C4K3N4O2Re (P-1); r2SCAN+rVV10; atomic volume: 19 Å3/atom [experiment: volume = 19.01 Å³/atom (diffraction)]
RbCd2As2H (I4mm); r2SCAN; computed Kane energy at the minimum direct band gap: 4.24 eV; computed offset of the absorption edge above Eg: 0.21 eV
Rb3Al4SbBr12 (I23); r2SCAN+rVV10; decomposition energy ΔEd (compound minus competing phases): 25 meV/atom
B2CsNbO6 (Cm); r2SCAN; atomic volume: 15 Å3/atom [experiment: B2CsNbO6 (Pmn21): volume = 14.58 Å³/atom (diffraction)]
Ca4Ga2As2S3 (P-3m1); r2SCAN; volumetric mass density: 3.55 g cm⁻³; decomposition energy ΔEd (compound minus competing phases): 15 meV/atom; E_coh per atom: 4.28 eV per atom
Sr3PbSe4 (Pm-3m); r2SCAN+rVV10; electron effective mass m*: 0.20 m_e
BiSbTe2 (P3m1), wavelength: 300, thickness: 10; PBEsol; flat-surface solar absorptance: 25 %; T_vis (daylight, 10 nm thick film): 9 %; width of the spectral range with hyperbolic behavior: 0.00 eV; reflectance difference between polarizations at 300 nm: 14 points
Ag2FeGaTe4 (P-4m2); r2SCAN+rVV10, averaged at 300 K; average hole effective mass: 0.63 m_e
Mg2N3V (Cmc21); r2SCAN; magnetic moment per atom: 0.0 μB per atom
Ba2FGaO3 (I4mm); r2SCAN+rVV10; atomic volume: 15 Å3/atom
Cu2P4Sr (I4/mmm); r2SCAN; volumetric mass density: 4.35 g cm⁻³; N(EF): 0.26 per eV per atom
AgC4N3 (Ima2); HSE06; computed band gap Eg: 4.8 eV